DFT results

NiAs-type barium monoxide (P6$_{3}$/mmc) ((10$\bar{1}$0) biaxial strain, ε = +2%) was studied in PET-OMAD-S+D3(BJ) (machine-learned potential) (remark: without LO-TO splitting), where its highest optical phonon frequency at Γ equals 420 cm⁻¹. Experimentally, unstrained BaO (Fm-3m) has a highest zone-centre phonon of 146 cm⁻¹ (infrared TO mode).
SnBiO2Br (I4mm) was studied in rev-vdW-DF2, where its calculated E$_{g}$ (direct) equals 1.624 eV.
ordered Rb$_{0.5}$K$_{0.5}$O (C2/c) (+1.5% uniaxial deformation along [001]) was studied in PET-MAD-S 1.6+D3(BJ) (machine-learned potential), where its atomic volume equals 20.1 Å³/atom.
Within HSE06+BSE, ZrPbO$_{4}$ (zirconium lead oxide) (I$\bar{4}$m2) is found to have a binding energy of the lowest Q = 0 exciton of 0.404 eV and a refractive index n at 589 nm with electron-hole interaction of 2.428.
Within vdW-DF-cx, magnesium germanium arsenide (MgGeAs$_{2}$) (Pna2$_{1}$) is found to have an atomic volume of 25.5 Å³/atom.
Within PBEsol, the Ti-Nb-Cu compound Ti$_{2}$NbCu$_{6}$ (P6/mmm) is found to have a formation enthalpy of -0.11 eV per atom.
ordered Ge$_{0.25}$Si$_{0.75}$ (Cm) was studied in PET-MAD-S 1.6 (machine-learned potential), where its wavenumber of the lowest-lying optical phonon at the Brillouin zone centre (negative if imaginary) equals 89.54 cm⁻¹.
RbLi2BiBr5Cl (P1) was studied in PBEsol, where its effective mass of electrons equals 0.75 m_0.
Within LDA, the Cu-Ga compound Cu$_{5}$Ga (Cmmm) ((001) biaxial strain, ε = -1%) is found to have a N(E) within ~0.2 eV of E$_{F}$ of 0.301 states/eV per atom.
Sr$_{2}$SeI$_{2}$ (P$\bar{3}$m1) was studied in vdW-DF2, where its C13 equals 9.32 GPa, its C33 equals 22.57 GPa, its C44 equals 5.52 GPa and its Poisson's ratio from the Hill-averaged bulk and shear moduli equals 0.282.
Within r2SCAN, LiAu2Si (Fm-3m) (remark: doubtful) is found to have a bulk resistivity at room temperature of 36.1 μΩ cm.
Within HSE06, AgGaGeO$_{4}$ (I$\bar{4}$) (at the lattice parameters of AgAlGeO$_{4}$) is found to have a calculated E$_{g}$ of 2.87 eV.
Ca$_{3}$Sc$_{4}$O$_{9}$ (calcium scandium oxide) (R3) was studied in PBEsol, where its wavenumber of the lowest-lying optical phonon at the Brillouin zone centre (negative if imaginary) equals 126.5 cm⁻¹, its mean electronic dielectric constant ε$_{∞}$ equals 4.324, its direction-averaged n(0) equals 2.079 and its Δn (n$_{e}$ − n$_{o}$) equals 0.037.
scandium niobate (ScNbO$_{4}$) (P2$_{1}$/c) was studied in vdW-DF3-opt1, where its atomic volume equals 11.8 Å³/atom.
Within PBEsol, Al$_{3}$NP$_{2}$ (Imm2) is found to have a compression modulus of 110 GPa.
Na$_{3}$HCl$_{2}$ (P$\bar{3}$m1) was studied in r2SCAN, where its mass density equals 1.977 g/cm³, its mean nearest-neighbour (NN) spacing equals 2.675 Å, its a equals 3.821 Å, its cell length c equals 9.360 Å and its average distance from the Na site to its 6 nearest neighbors equals 2.705 Å.